At the DFT (PBEsol) level, Nb2O5 in P2/m shows a mass per unit volume of 4.601 g/cc, an average nearest-neighbor distance of 1.918 Å, a lattice parameter a of 3.830 Å, a unit-cell parameter b of 3.844 Å, a c-axis length of 6.748 Å and a ∠(a, c) of the conventional cell of 105.1 deg. In the lab, Nb2O5 (P2/m) shows a density of 4.55 g/cm³ (H-Nb2O5) and a = 21.08, b = 3.83, c = 19.33 Å (298 K, powder X-ray diffraction, on the paper's own axes).
At the DFT (PBE) level, palladium(II) sulfide (PdS) in Fm-3m shows a mass per unit volume of 7.131 g/cc, an average nearest-neighbor distance of 2.526 Å, a lattice parameter a of 5.053 Å and a shortest distance between palladium and a neighbouring atom of 2.526 Å. In experiments on PdS (tetragonal, P42/m), the density is 6.7 g/cm³ (298 K).